{"formula": "Ba2FeTe3", "sg": "P-6", "xc": "PET-OMat-S (machine-learned potential)", "remark": "without LO-TO splitting", "highest zone-center phonon [cm⁻¹]": 219}
{"formula": "WTeO6", "sg": "R-3", "xc": "HSE06@PBE", "theoretical smallest direct gap [eV]": 3.412}
{"formula": "SrLaC12", "sg": "P4/mmm", "xc": "rev-vdW-DF2", "volume [Å³ per atom]": 14.4}
{"formula": "GeSi4C5", "sg": "I-4m2", "case": "on the lattice of SnSi4C5", "xc": "GGA-PBEsol", "theoretical smallest direct gap [eV]": 1.521}
{"formula": "zinc-blende germanium carbide", "case": "-0.75% equibiaxial strain in (110)", "xc": "GW (G0W0@PBEsol)", "theoretical band gap [eV]": 2.21}
{"formula": "Pt (platinum)", "sg": "Fm-3m", "xc": "MS2", "volume [Å³ per atom]": 14.9, "observed": "volume = 15.09 Å³/atom (diffraction)"}
{"formula": "Sr2HfZrO6", "sg": "P4mm", "xc": "SevenNet-0 (machine-learned potential)", "volume [Å³ per atom]": 14.6}
{"formula": "Co7Ni", "sg": "Pmm2", "case": "+1.5% equibiaxial strain in (001)", "xc": "LDA", "magnetic moment [μB per atom]": 1.47}
{"formula": "Al2AsPO8", "sg": "I-4", "case": "+2.4% equibiaxial strain in (001)", "xc": "PET-MAD-S 1.6 (machine-learned potential)", "volume [Å³ per atom]": 16.4}
{"formula": "EuRh4B", "sg": "P6/mmm", "xc": "PBE+U", "volume [Å³ per atom]": 15.8}
{"formula": "ScCu2GaO4", "sg": "C2/m", "xc": "SevenNet-0+D3(BJ) (machine-learned potential)", "lowest optical phonon at the zone centre (negative if imaginary) [cm⁻¹]": 83.98}
{"formula": "MoCo2Al", "sg": "P4/mmm", "xc": "SevenNet-l3i5 (machine-learned potential)", "remark": "doubtful: the cell is unstable against strain in DFT", "bulk modulus [GPa]": 235}